[DFT-r2SCAN] orthorhombic Ag2CdSnS2Se2 (space group Fmm2), Zn at the Ag position, 12.5% Zn substitution: theoretical largest eigenvalue gap in the neighborhood of the Fermi level = 0.455 eV, theoretical electronic gap between occupied and empty levels = 0.000 eV
[DFT-HSE06] monoclinic Pb4SnS5 (space group C2/m): theoretical largest eigenvalue gap in the neighborhood of the Fermi level = 0.583 eV, theoretical electronic gap between occupied and empty levels = 0.583 eV [experiment: Pb0.8Sn0.2S (alloy, Pnma): band gap = 1.22 eV (295 K, diffuse reflectance)]
[DFT-HSE06] triclinic In2Al4AsSb5 (space group P1), neutral Al monovacancy (site 3 of 4), calculated in a cell of 24 atoms: theoretical largest eigenvalue gap in the neighborhood of the Fermi level = 0.461 eV, theoretical electronic gap between occupied and empty levels = 0.000 eV
[HISS] monoclinic gallium(III) sulfide (space group Cc): theoretical largest eigenvalue gap in the neighborhood of the Fermi level = 3.494 eV, theoretical electronic gap between occupied and empty levels = 3.494 eV [experiment: band gap = 3.2 eV]
[revPBE0] triclinic Ba4PI5 (space group P-1), Se at the I position (site 3 of 3), 1 of 15 replaced (remark: doubtful): theoretical largest eigenvalue gap in the neighborhood of the Fermi level = 2.064 eV
[DFT-HSE06] orthorhombic MgLaNO (space group Pca2_1), Sb at the Mg position, 1 of 8 replaced: theoretical largest eigenvalue gap in the neighborhood of the Fermi level = 1.601 eV, theoretical electronic gap between occupied and empty levels = 0.610 eV, net spin magnetisation per cell = 1 μB, largest atomic spin magnetic moment = 0.068 μB
[GW (G₀W₀@HSE06)] Ca2Nb2O7 (space group Fd-3m), Ag substituting for Ca, 1 in 8 (remark: doubtful): theoretical largest eigenvalue gap in the neighborhood of the Fermi level = 2.560 eV [experiment: undoped Ca2Nb2O7 (phase not stated): band gap = 4.3 eV (powder)]
[DFT-PBEsol] CsRbPtC2 (space group P3m1): theoretical largest eigenvalue gap in the neighborhood of the Fermi level = 1.173 eV, theoretical electronic gap between occupied and empty levels = 1.173 eV
[vdW-DF-cx+U] cubic Rb2AgFeF6 (space group Fm-3m), Hg at the Ag position, 1 of 4 replaced (remark: not the ground state; doubtful): theoretical largest eigenvalue gap in the neighborhood of the Fermi level = 0.289 eV
[HSE06+D3(BJ)] monoclinic ordered In0.75Ga0.25Se (space group Cm): theoretical largest eigenvalue gap in the neighborhood of the Fermi level = 1.268 eV, theoretical electronic gap between occupied and empty levels = 1.268 eV
[r2SCANh] rhombohedral K2SnTeO6 (space group R3), neutral O monovacancy (site 2 of 2), calculated in a cell of 30 atoms: theoretical largest eigenvalue gap in the neighborhood of the Fermi level = 3.171 eV, theoretical electronic gap between occupied and empty levels = 3.171 eV
[LC-ωPBE] tetragonal Ba3NiN2O (space group P4/mmm), neutral O monovacancy, calculated in a cell of 28 atoms (remark: doubtful): theoretical largest eigenvalue gap in the neighborhood of the Fermi level = 3.789 eV
[DFT-HSE06] rhombohedral Ga4Al2BP7 (space group R3m), Sn at the Ga position (site 4 of 4), 1 of 16 replaced: theoretical largest eigenvalue gap in the neighborhood of the Fermi level = 1.329 eV, theoretical electronic gap between occupied and empty levels = 0.000 eV
[DSH] lacroixite (NaAlPO4F), neutral O self-interstitial, calculated in a cell of 48 atoms: theoretical largest eigenvalue gap in the neighborhood of the Fermi level = 10.23 eV, theoretical electronic gap between occupied and empty levels = 10.23 eV
[DFT-HSE06] monoclinic TiC2O6 (space group P2_1/c), Zr at the Ti position, 1 of 4 replaced: theoretical largest eigenvalue gap in the neighborhood of the Fermi level = 3.608 eV, theoretical electronic gap between occupied and empty levels = 3.608 eV
[DFT-HSE06] corundum-type indium(III) oxide, Rh at the In position, 1 of 12 replaced (remark: doubtful): theoretical largest eigenvalue gap in the neighborhood of the Fermi level = 1.796 eV [experiment: undoped In2O3 (corundum (α), R-3c): optical gap = 3.7 eV]
[B3LYP] trigonal MgHg2Te3 (space group P3m1), neutral Mg monovacancy (site 1 of 2), calculated in a cell of 48 atoms (remark: doubtful: the run may have ended in a false, metastable or unconverged electronic or spin state): theoretical largest eigenvalue gap in the neighborhood of the Fermi level = 0.378 eV, net spin magnetisation per cell = 0.000 μB, largest atomic spin magnetic moment = 0.050 μB
[DFT-HSE06] rhombohedral ScTlTe2 (space group R-3m), As at the Te position, 1 of 14 replaced: theoretical largest eigenvalue gap in the neighborhood of the Fermi level = 0.461 eV, theoretical electronic gap between occupied and empty levels = 0.000 eV
[DFT-HSE06] orthorhombic SrScCuSeTe2 (space group Cmcm), neutral antisite Sc on the Sr sublattice, calculated in a cell of 36 atoms: theoretical largest eigenvalue gap in the neighborhood of the Fermi level = 0.778 eV, theoretical electronic gap between occupied and empty levels = 0.000 eV
[PBEsol+D3] Ba2HgS3 (space group Pnma), P substituting for S (site 3 of 3), 8.33% P (remark: doubtful): theoretical largest eigenvalue gap in the neighborhood of the Fermi level = 0.586 eV
[r2SCAN0] triclinic In5Al2As7 (space group P1), Fe at the Al position (site 2 of 2), 1 of 4 replaced: theoretical largest eigenvalue gap in the neighborhood of the Fermi level = 1.884 eV, theoretical electronic gap between occupied and empty levels = 1.884 eV, net spin magnetisation per cell = 5 μB, largest atomic spin magnetic moment = 3.936 μB
[SCAN+rVV10] tetragonal CZTS (space group I-4): theoretical largest eigenvalue gap in the neighborhood of the Fermi level = 0.402 eV, theoretical electronic gap between occupied and empty levels = 0.402 eV
[DFT-PBEsol] orthorhombic CaAl2S2Se2 (space group Cccm), neutral Ca monovacancy, calculated in a cell of 56 atoms: theoretical largest eigenvalue gap in the neighborhood of the Fermi level = 3.046 eV, theoretical electronic gap between occupied and empty levels = 0.000 eV
[DFT-HSE06] cubic indium phosphide (space group F-43m): theoretical largest eigenvalue gap in the neighborhood of the Fermi level = 1.380 eV, theoretical electronic gap between occupied and empty levels = 1.380 eV [experiment: band gap = 1.41 eV (zincblende, 0 K)]